DFT results

In the lab, V2Zn2O7 (C2/m) shows a volume of 12.71 Å³/atom (diffraction). Within DFT-r2SCAN, alpha-V2Zn2O7 is found to have a volume of 13 Å³ per atom.